First-principles data

When GaAuBr$_4$ (space group #12) (using the AuInBr$_4$ cell parameters) is calculated with HSEsol, the calculated band gap E$_g$ is 1.37 eV.
When MnLiAsO$_4$ (space group #82) (ε = +1.6% along [001], all other strain components zero) is calculated with PBE, the calculated band gap E$_g$ is 1.37 eV.
We ran PBE0@PBE on Sb$_2$Se$_2$Te (space group #166) (+2% isotropic strain within the (0001) plane) and found that its calculated band gap E$_g$ is 0.82 eV.
When ordered BaZr$_{0.5}$Ti$_{0.5}$O$_3$ (space group #123) (ε = +1.6% along [001], all other strain components zero) is calculated with HSE06, the calculated band gap E$_g$ is 3.60 eV. Experimentally, unstrained BaZr0.5Ti0.5O3 (alloy, Pm-3m) has a band gap of 3.3 eV (diffuse reflectance).
We ran GLLB-SC on ordered Ba$_{0.5}$Sr$_{0.5}$Zr$_{0.5}$Ti$_{0.5}$O$_3$ (space group #216) (+2% isotropic strain within the (001) plane) and found that its calculated band gap E$_g$ is 4.57 eV.
We ran PBEsol on GaTlSeTe (space group #5) (remark: doubtful: the gap is so narrow that the bands may be crossed or inverted) and found that its calculated band gap E$_g$ is 0.09 eV.
When ordered MgS$_{0.5}$Se$_{0.5}$ (space group #156) (-1% axial strain in the [0001] direction) is calculated with PBE, the calculated band gap E$_g$ is 2.94 eV.
We ran PBE on Al$_2$Sc$_5$N$_7$ (space group #12) and found that its calculated band gap E$_g$ is 0.33 eV.
We ran PBEsol on SnCdO$_2$ (space group #99) (at 0.5 gigapascals) and found that its calculated band gap E$_g$ is 0.42 eV.
When bcc Sn (space group Im-3m) (at 0.5 GPa) is calculated with WC+SOC, the calculated band gap E$_g$ is 0.00 eV. Measurements on Sn (α, Fd-3m) at ambient pressure find a band gap of 0.0 eV (300 K).
When ordered PbHf$_{0.5}$Zr$_{0.5}$O$_3$ (space group #123) (at 6 gigapascals) is calculated with PBE, the calculated band gap E$_g$ is 2.40 eV.
We ran r²SCAN+rVV10 on ZnO (space group #186) and found that its calculated band gap E$_g$ is 1.11 eV. Measurements on ZnO (phase not stated) find a band gap of 3.37 eV (direct, bulk, approximate).